pseudobrookite-type MgO5Ti2, Cd incorporated on the Ti sublattice (Cd_Ti), 1 in 12 by DFT-r2SCAN → total spin magnetic moment of the cell 2 μ_B, maximum local spin moment 0.506 μ_B
CoPd2(001) (#71), 12.1 Å film by PBEsol+DMFT → highest long-lived on-site d-electron moment in the paramagnetic (PM) phase 1.930 μ_B, largest equal-time local magnetic moment of any d shell 2.019 μ_B
ordered Mg0.5Cd0.5Se(11-20) (#166), 7.9 Å film by DFT-r2SCAN → calculated VBM–CBM gap 1.0 eV
Ag3Sn4 (#12) by DFT-HSE06 (remark: doubtful: it includes the strain energy of another functional's geometry) → E_f 0.1 eV per atom
AlIrMnNb (#216) by PET-OMat-S (machine-learned potential) (remark: without LO-TO splitting) → highest-frequency Γ mode without LO–TO splitting 304 cm⁻¹
I6RuZr (#157), Y incorporated on the Zr sublattice (Y_Zr), 1 in 6 by DFT (LDA) (remark: doubtful: it includes the strain energy of another functional's geometry) → energy of substitution -0.8 eV
HgSTe3Zn3(010) (#38), 21.2 Å film by r²SCAN+rVV10 → electron affinity 4.9 eV
Cd3Hg2S4Te(010) (#44), 8.5 Å film by vdW-DF2 → electron affinity 4.9 eV
B3C3Mo4Sc4 (#2) by DFT-HSE06 → calculated VBM–CBM gap 0.0 eV
Ag2O3 (#43), In incorporated on the Ag sublattice (In_Ag), 12.5% In by DFT-HSE06 → lattice parameter a 10.51 Å, cell parameter along the b axis 12.79 Å, c 3.798 Å, average of the 4 shortest interatomic distances from the doping site 2.151 Å, ΔV_atom/V_atom 0.493 %
Ge4SiSn7 (#156), neutral Si-on-Ge antisite (Si_Ge) (site 1 of 4), 36-atom cell, from the pure elements by DFT-HSE06 (remark: doubtful: it includes the strain energy of another functional's geometry) → formation energy E_f 0.3 eV
MgAgAs-type GePtTi by SevenNet-0 (machine-learned potential) → Hill shear modulus 21.70 GPa, Young's modulus (Voigt–Reuss–Hill average) 61.91 GPa, elastic stiffness coefficient c11 161.2 GPa, elastic stiffness coefficient c12 130.6 GPa, elastic stiffness coefficient c44 27.42 GPa, Hill-averaged Poisson ratio 0.427
NbNi2Si2(100) (#139), 7.2 Å film by DFT-HSE06 → vacuum work function 4.9 eV
Bi3Cl4SbSe4 (#8) by DFT (LDA) → effective mass of electrons 0.25 mₑ
Mg2O5SrZn2 (#12) by MACE-MPA-0 (machine-learned potential) → average volume per atom 12 Å³ per atom
AsGa5NP3(11-20) (#160), 5.6 Å film by r²SCAN+D3(BJ) → electron affinity 4.7 eV
RbS4TlY2(11-20) (#187), 10.0 Å film by DFT-HSE06 → surface energy γ 0.6 J m-2
beta-B3Si, Cu substituting for B (site 1 of 4), 1 of 48 replaced by DFT-HSE06 → calculated maximum gap around the Fermi energy 0.883 eV, calculated E_LUMO − E_HOMO 0.883 eV [experimental value: undoped B3Si (Imma): band gap 2.0 eV (diffuse reflectance)]
Ba4BiOP(100) (#107), 7.7 Å film by DFT (LDA) → vacuum work function 1.7 eV
Zr2VCo2Cu (C2/m) by HSE12s → bulk elastic modulus 156 GPa
C2GeSnTi4(11-20) (#187), 4.7 Å film by DFT-PBEsol → DOS within ~0.2 eV of EF 0.582 states/eV per atom
L12 CoPt3, Pb incorporated on the Pt sublattice (Pb_Pt), 1 in 24 by DFT-PBEsol → lattice parameter a 3.851 Å, average of the 12 shortest interatomic distances from the doping site 2.780 Å, ΔV_atom/V_atom 1.657 %
SrLaPt2P2 (P-3m1), neutral Pt vacancy, 24-atom cell by DFT-HSE06 → DOS within ~0.4 eV of EF 0.206 states/eV per atom
Hf4Zr2C3O2 (C2) by DFT-PBEsol → average volume per atom 13 Å³ per atom